Computed values

CrPt (No. 123), -3% [001] uniaxial strain, lateral dimensions fixed | mBEEF | N(E) within ~0.4 eV of EF 0.965 states/eV per atom | max. atomic spin moment ms 2.760 μB | E_strain 15.77 meV per atom | uniaxial stress (tension positive) -12.38 GPa; vs expt.: unstrained CrPt (CuAuI type, P4/mmm): ordered moment 2.24 μB (for Cr, 300 K, atomically ordered)
MnFe5Co6 (Cmmm) | r²SCAN | N(E) within ~0.4 eV of EF 0.843 states/eV per atom | electron spin polarization in an energy window around EF -64.33 % | max. atomic spin moment ms 3.144 μB
Sc₃InTe₆ (No. 160) | HSE06+D3(BJ) | calculated minimum direct energy gap 1.710 eV
hcp In (P63/mmc) | DFT-LDA | volume 24.6 Å³/atom; vs expt.: In (I4/mmm): volume 26.02 Å³/atom (diffraction)
BaPdAgBiSb (No. 28) | GGA-PBEsol | calculated band-gap energy 0.00 eV
In₆PBi₂Sb₃ (No. 8), +2% uniaxial deformation along [001] | MS1 | N(E) within ~0.4 eV of EF 0.089 states/eV per atom
Bi₂Sb₂STe₅ (No. 160), -1% uniaxial deformation along [112̄0] | HSE06+D3 | calculated minimum direct energy gap 0.767 eV | E_strain 0.309 meV per atom | uniaxial stress (tension positive) -0.602 GPa
Pt₂Co₅Cu (No. 65) | PBEsol+SOC | magnetization M 1.11 μ_B/atom
NbCrW₄CN₅ (No. 6) | r²SCAN | volume 10.2 Å³/atom
SnBi4S7 (Cm), -4.5% uniaxial strain along [100] | WC | calculated minimum direct energy gap 0.305 eV
C₂₆H₁₈Se₂ (No. 2) | rVV10 (remark: doubtful: the cell isn't fully relaxed) | directionally averaged hole effective mass (harmonic mean) 3.864 m0
V₅CoSi₂ (No. 115) | r²SCAN | lattice constant a 4.604 Å | lattice parameter c 4.631 Å | density 6.257 g/cc | mean distance to the closest neighbouring atom 2.372 Å
CaLa2RhO6 (R-3), -2.25% biaxial strain in the (0001) plane, other dimensions held | OFR2 (remark: doubtful: the average over energy may be far from the value at the Fermi level itself, and can even change the other way) | N(E) within ~0.2 eV of EF 0.502 states/eV per atom
Bi₃S₃O₂ (No. 139) | SevenNet-0+D3(BJ) (machine-learned potential) | formation enthalpy -0.87 eV per atom
Sr₂FeCuO₄ (No. 12) | HSE | lattice constant a 15.37 Å | cell parameter along the b axis 3.639 Å | lattice parameter c 8.734 Å | density 4.877 g/cc | mean distance to the closest neighbouring atom 1.967 Å | lattice parameter β (conventional cell) 91.29 degrees
lanthanum oxybromide (No. 129) | HSE06+D3 | electron effective mass m* 0.55 m0